First-principles data

[HSE06+D3(BJ)] C10H10Cl4N2Pt [C2/m], at 3 GPa: average volume per atom = 10.2 Å³/atom [experimental value: C10H10Cl4N2Pt (C2/m) at ambient pressure: volume 11.74 Å³/atom (173 K, diffraction)]